DFT results

When Hf2GeSi3 (Pmmn) is calculated with r2SCAN, the modulus of rigidity is 94 GPa and the Young's modulus (Y) is 227 GPa. In experiments on TiO2 (P42/mnm), the shear modulus is 111.6 GPa (Hill average of measured elastic constants). In experiments on TiO2 (phase not stated), the Young's modulus is 283 GPa (298 K, isotropic average from single-crystal elastic constants). We ran r2SCAN+U on titania (#63) and found that its modulus of rigidity is 32 GPa and its Young's modulus (Y) is 88 GPa. We ran r2SCAN on Sn10Ga3Zn3Ni8 (#160) and found that its modulus of rigidity is 38 GPa and its Young's modulus (Y) is 102 GPa. We ran r2SCAN on Ba4Sb6O19 (#197) and found that its modulus of rigidity is 58 GPa and its Young's modulus (Y) is 147 GPa.